* ordered InSb$_{0.25}$P$_{0.75}$ in P$\bar{4}$3m, under biaxial strain of +0.8% in the (001) plane: PET-OMat-S (machine-learned potential) cell volume per atom 29.1 Å3/atom
* ordered Mg$_{0.5}$Zn$_{0.5}$SiN$_2$ in P2$_1$, +0.8% strain applied along the [100] axis: PET-OMAD-S+D3(BJ) (machine-learned potential) cell volume per atom 10.3 Å3/atom
* AuAg$_{12}$In$_3$ in Pmmm, +0.8% strain applied along the [010] axis: DFT (PBEsol) cell volume per atom 17.5 Å3/atom
* HfZr$_2$NbO$_8$ in Pmm2, +1.6% strain applied along the [001] axis: MACE-MPA-0 (machine-learned potential) cell volume per atom 11.5 Å3/atom
* KLaNBr in R3m, -0.8% biaxial strain in the (11-20) plane: AM05 cell volume per atom 25.1 Å3/atom
* ordered Hf$_{0.25}$Ti$_{0.75}$O$_2$ in C2/m, -1.5% strain applied along the [001] axis: DFT (PBE) cell volume per atom 11.1 Å3/atom
* BiCuSeO in P4/nmm: DFT (LDA) cell volume per atom 16.8 Å3/atom
* nickeline (NiAs) in P6$_3$/mmc: DFT (PBEsol) cell volume per atom 13.9 Å3/atom [experiment: volume 14.07 Å³/atom (diffraction)]
* InGaP2 in P3m1: DFT (PBE) cell volume per atom 23.6 Å3/atom
* V2MnNi in P4/mmm: DFT (PBEsol) cell volume per atom 11.6 Å3/atom
* CdGa$_2$S$_4$ in Fd$\bar{3}$m: PET-MAD-S 1.6+D3(BJ) (machine-learned potential) cell volume per atom 19.9 Å3/atom [experiment: CdGa2S4 (I-4): volume 22.37 Å³/atom (diffraction)]
* PbCdS$_2$ in Cm, -2.25% strain applied along the [001] axis: DFT (PBE) cell volume per atom 23.6 Å3/atom
* TiMo$_2$TaTe$_8$ in Pmm2: r2SCAN+rVV10 cell volume per atom 26.3 Å3/atom
* Ag5CuSn2 in Pm, -1% uniaxial strain along [001]: PET-MAD-S 1.6 (machine-learned potential) cell volume per atom 18.0 Å3/atom
* PbSi$_7$C$_4$Ge$_4$ in P3m1, pressurized to 7.5 GPa: DFT (PBEsol) cell volume per atom 14.3 Å3/atom
* SrPbTi2O6 in P4/mmm: DFT (LDA) cell volume per atom 11.6 Å3/atom
* PbRuO$_3$Se in Amm2: DFT (PBEsol) cell volume per atom 15.6 Å3/atom
* LiPF$_6$ in R$\bar{3}$: DFT (PBEsol) cell volume per atom 11.0 Å3/atom
* RuCo$_3$Ge$_2$Si$_2$ in Cm, under biaxial strain of -2% in the (001) plane: DFT (PBE) cell volume per atom 13.0 Å3/atom
* ordered Ga$_{0.75}$Al$_{0.25}$P$_{0.5}$As$_{0.5}$ in Pmm2, +1% strain applied along the [001] axis: DFT (PBE) cell volume per atom 22.3 Å3/atom
* Cd$_2$Sb$_2$O$_5$ in P$\bar{3}$m1: rev-vdW-DF2 cell volume per atom 14.7 Å3/atom
* K$_4$SbTaO$_6$ in P3: DFT (r2SCAN) cell volume per atom 17.1 Å3/atom
* Cu2IrGa in Fm-3m: DFT (PBEsol) cell volume per atom 12.9 Å3/atom
* RbNb$_2$O$_5$ in Cmmm, under biaxial strain of -0.75% in the (001) plane: DFT (PBEsol) cell volume per atom 12.4 Å3/atom